First-principles data

Calculations on Bi2PtCs2 (space group Cmcm) with LDA (remark: doubtful: it includes the strain energy of another functional's geometry) yield an enthalpy of formation of -0.4 eV atom⁻¹.
Calculations on GaFe7 (space group I4/mmm) with rMS-RPBEl (remark: doubtful: it includes the strain energy of another functional's geometry) yield an enthalpy of formation of -0.1 eV atom⁻¹.
Calculations on Cs4RbLiO2Se (space group P4/mmm) with HSE06 yield an enthalpy of formation of -1.1 eV atom⁻¹.
Calculations on AlNaSi (space group P4/nmm) with PBEsol yield an enthalpy of formation of -0.1 eV atom⁻¹.
Calculations on C7H6N4S (space group P-1) with HSE06+D3(BJ) (remark: doubtful: it includes the strain energy of another functional's geometry) yield an enthalpy of formation of 0.1 eV atom⁻¹.
With rev-vdW-DF2, we obtain for GeBiTe3 (space group P-31m) an enthalpy of formation of -0.1 eV atom⁻¹.
Calculations on ordered MgZr0.5Ti0.5N2 (space group P2/m) with SevenNet-0 (machine-learned potential) yield an enthalpy of formation of -1.3 eV atom⁻¹.
With HSE06, we obtain for MoGe (space group Pnma) (remark: doubtful: it includes the strain energy of another functional's geometry) an enthalpy of formation of 0.0 eV atom⁻¹.
Calculations on B4NP2As (space group P3m1) with HSE06 yield an enthalpy of formation of -0.1 eV atom⁻¹.
Calculations on Sb2AsTe2 (space group C2/m) with OFR2 (remark: doubtful: it includes the strain energy of another functional's geometry) yield an enthalpy of formation of 0.0 eV atom⁻¹.
Calculations on FeZn (space group P4/mmm) with SevenNet-l3i5 (machine-learned potential) yield an enthalpy of formation of -0.1 eV atom⁻¹.
Calculations on Pt2PdPbO6 (space group Cmmm) with r2SCAN yield an enthalpy of formation of -0.8 eV atom⁻¹.
Calculations on CrRu2MgZn (space group Pmmn) with PET-OMat-S (machine-learned potential) yield an enthalpy of formation of 0.0 eV atom⁻¹.
Calculations on YSn2 (space group I41/amd) with LDA yield an enthalpy of formation of -0.4 eV atom⁻¹. As measured, YSn2 (Cmcm) has a formation enthalpy of -195 kJ/mol, or -0.672 eV per atom (give or take 0.043, at room temperature, by calorimetry).
Calculations on AsSeCl (space group P21/m) with rev-vdW-DF2 yield an enthalpy of formation of -0.4 eV atom⁻¹.
Calculations on Ni2PbCl6 (space group P-31m) with r2SCAN yield an enthalpy of formation of -1.1 eV atom⁻¹.
With PBEsol, we obtain for Al2CoFe5 (space group Pbam) an enthalpy of formation of -0.2 eV atom⁻¹.
With r²SCAN-L, we obtain for Sn2CdPbTe4 (space group P2/m) an enthalpy of formation of -0.3 eV atom⁻¹.
Calculations on Cs2O (space group R-3m) with r²SCAN+D3(BJ) yield an enthalpy of formation of -1.2 eV atom⁻¹. Experimentally, Cs2O (hexagonal, R-3m) has a formation enthalpy of -346 kJ/mol, or -1.195 eV/atom (298 K).
With HSE06, we obtain for TiMnAgSe4 (space group Imma) (remark: doubtful: it includes the strain energy of another functional's geometry) an enthalpy of formation of -0.8 eV atom⁻¹.
Calculations on CoV11 (space group Immm) with HSE06 (remark: doubtful: it includes the strain energy of another functional's geometry) yield an enthalpy of formation of 0.0 eV atom⁻¹.
Calculations on ZnSnMgSe3 (space group P3m1) with WC (remark: doubtful: it includes the strain energy of another functional's geometry) yield an enthalpy of formation of -0.7 eV atom⁻¹.
Calculations on Co6MoNb (space group P-6m2) with r2SCAN yield an enthalpy of formation of 0.1 eV atom⁻¹.
Calculations on PbCd3SeTe3 (space group P3m1) with PET-OMat-S (machine-learned potential) yield an enthalpy of formation of -0.4 eV atom⁻¹.